Simulation summary

Crystal	Space group	Case	Theory	Theoretical minimum vertical band gap [eV]	observed
NaIn2I3	Immm	-	r²SCAN	2.200	-
zirconium diselenide	P-6m2	nanosheet, 5 layers	HSE06+D3	1.807	bulk ZrSe2 (P-3m1): smallest direct gap 1.61 eV
alpha-tin	-	(311) surface plane, 9.9 Å film, hydrogen-capped	r²SCAN+rVV10	0.943	bulk Sn (α, Fd-3m): band gap 0.0 eV (300 K)
clinopyroxene CaZnGe2O6	C2/c	-	DFT-LDA	2.662	-